Calculated properties

- ordered TiAuAl0.75In0.25 (Imm2, no. 44): PBEsol Hill-averaged shear modulus G_H 58.26 GPa, Young's modulus (Voigt–Reuss–Hill average) 153.6 GPa, highest Γ-point phonon frequency of the simulation cell 340.6 1/cm, alloy formation enthalpy from the P63/mmc parent compounds TiAuAl and TiAuIn 6.847 meV per atom, ν (Hill average) 0.318, longitudinal wave speed c_L in a polycrystal 4.701 km s⁻¹
- Mn3Pt12Ga (P4/mmm, no. 123), point defect Ir_{Pt} (site 3 of 5), 4.17% Ir: PBEsol density of electronic states g(E) within roughly 0.4 eV on either side of the Fermi level 0.770 states/eV per atom, spin polarization P close to the Fermi level 31.72 %, net spin magnetic moment per cell 24.16 μB, highest spin magnetic moment among all atomic sites 3.732 μB
- TiTaNb2Co8 (P-4m2, no. 115), neutral point defect V_{Nb}, 24-atom cell: PBEsol+DMFT largest long-lived d-shell local moment in the paramagnetic state 0.344 μB, largest equal-time local magnetic moment of any d shell 1.765 μB
- Ag2Cu2TeO6 (C2/m, no. 12), (0 1 0) surface, 8.8 Å film: r2SCAN (remark: not the ground state) highest spin magnetic moment among all atomic sites 0.640 μB
- Si: r2SCAN lattice constant a 5.440 Å; vs observed: a = 5.431 Å (crystalline)
- Ca2LaFeO6 (R-3, no. 148), neutral point defect H_{i}, 40-atom cell: DD-r²SCANH (remark: not the ground state) calculated largest spacing between adjacent energy levels near the Fermi level 1.974 eV, calculated energy separation between the highest filled and lowest empty states 1.974 eV, net spin magnetic moment per cell 13 μB, highest spin magnetic moment among all atomic sites 3.328 μB
- Ti2Ni3Cu3 (R32, no. 155), (10-10) surface, 7.8 Å film: r2SCAN surface energy γ 2.21 J m⁻²
- In2BiO5 (C2/c), (110) surface, 10.0 Å film: HSEsol+SOC (remark: doubtful: the cells may differ in a second way, such as a distortion that only some of them made, so their differences needn't come from the stated change) valence band maximum below the vacuum level 7.41 eV
- CaCuBi (F-43m): optB88-vdW density of electronic states g(E) within roughly 0.2 eV on either side of the Fermi level 0.072 states/eV per atom
- GdFeO3-type BiMnO3: HSE06 calculated band gap 0.00 eV; vs observed: BiMnO3 (monoclinic distorted perovskite, C2/c): band gap = 0.9 eV (powder, soft X-ray emission and absorption)
- Sn3Se3S, sheet: PBEsol valence band maximum below the vacuum level 4.97 eV
- CuAl2Se3I (Cm, no. 8), (0 1 0) surface, 3.9 Å film: r²SCAN+D3(BJ)-ATM electron affinity 3.55 eV
- Cs2ZnSi (Cmcm, no. 63): PBEsol lowest optical-branch frequency at the BZ center (negative for an imaginary mode) 33.60 1/cm
- VPd3Cu2, slab cut parallel to the (101) plane, about 13 Å thick ({301} on the underlying tetragonal axes): mBEEF density of electronic states g(E) within roughly 0.2 eV on either side of the Fermi level 0.694 states/eV per atom
- Rb2K2ZnP2 (R3m, no. 160): PET-MAD-S 1.6 (machine-learned potential) v_t (polycrystal) 1.808 km s⁻¹, Debye temperature Θ_D from the average sound velocity 181.9 K
- Li4IrO4 (I4/m, no. 87), (1 1 0) surface, 10.1 Å film: r2SCAN (remark: not the ground state) electron affinity 3.44 eV
- La2CrGa6 (Fm-3m, no. 225): HSE06 (remark: not the ground state; doubtful) density of electronic states g(E) within roughly 0.2 eV on either side of the Fermi level 0.316 states/eV per atom
- L21 TaCo2Al, point defect Fe_{Al}, 1 in 8: MACE-MPA-0 (machine-learned potential) ΔE_sub 1.56 eV
- YCu2Zn3 (P6/mmm), Pt substituting for Cu, 1 in 12: PBEsol ΔE_sub -1.24 eV
- ordered Sn0.25Si0.75O2 (P3m1, no. 156): HSE06 (remark: doubtful: two programs disagree under PBEsol) alloy formation enthalpy from the P63/mmc parent compounds SiO2 and SnO2 60.43 meV per atom
- fergusonite LaNbO4, point defect Ge_{Nb}, 1 in 4: SevenNet-l3i5 (machine-learned potential) (remark: doubtful) ΔE_sub 4.86 eV
- Zn4P2BrCl (I-4): PBEsol orientationally averaged effective hole mass (harmonic average) 0.745 mₑ, Hill-averaged shear modulus G_H 18.28 GPa, Young's modulus (Voigt–Reuss–Hill average) 48.77 GPa, highest Γ-point phonon frequency of the simulation cell 411.4 1/cm, alloy formation enthalpy from the I-42d parent compounds Zn2PBr and Zn2PCl 2.815 meV per atom, ν (Hill average) 0.334
- PtNiCu2 (P4mm, no. 99): rVV10 density of electronic states g(E) within roughly 0.4 eV on either side of the Fermi level 1.011 states/eV per atom
- TiWO5 (Cm), (010) surface, 7.6 Å film: HISS calculated smallest direct gap 4.755 eV
- wurtzite CdSe, point defect C_{Se}, 1 in 18: r2SCAN ΔE_sub 6.46 eV
- Ti4InN2S (P-6m2, no. 187), point defect Tl_{In}, 1 in 4: r2SCAN lattice constant a 3.139 Å, c 12.45 Å, average distance from the dopant site to its 12 nearest neighbors 3.069 Å, relative variation of the volume per atom 0.275 %
- ordered In0.4Ga0.6N (Imm2, no. 44), neutral point defect V_{Ga} (site 2 of 2), 30-atom cell: r2SCAN net spin magnetic moment per cell 3 μB, highest spin magnetic moment among all atomic sites 0.657 μB
- Ti5Mo3C2N2 (C2, no. 5), neutral point defect V_{N}, 36-atom cell, from the pure elements: r2SCAN ΔE_f 3.79 eV
- ordered Al1.5In0.5Ge2O7 (R-3m, no. 166): HSE06 density 5.654 g/cc, nearest-neighbor distance averaged over all atoms 1.891 Å, lattice constant a 6.712 Å, c 16.04 Å, avg. distance from In to its 2 NNs 2.208 Å, avg. distance from Al to its 2 NNs 1.993 Å
- TiCu2 (P6_3/mmc, no. 194): r2SCAN V/N 13.4 Å³ per atom
- NbPt3Al2 (P4/mmm, no. 123), (1 0 1) surface, 10.9 Å film: r²SCAN+SOC (remark: doubtful: it includes the strain energy of another functional's geometry) surface energy γ 1.95 J m⁻²
- WRh2Co (Ama2, no. 40), (1 0 0) surface, 8.5 Å film: r2SCAN density of electronic states g(E) within roughly 0.2 eV on either side of the Fermi level 0.616 states/eV per atom, spin polarization P close to the Fermi level -28.59 %, highest spin magnetic moment among all atomic sites 1.543 μB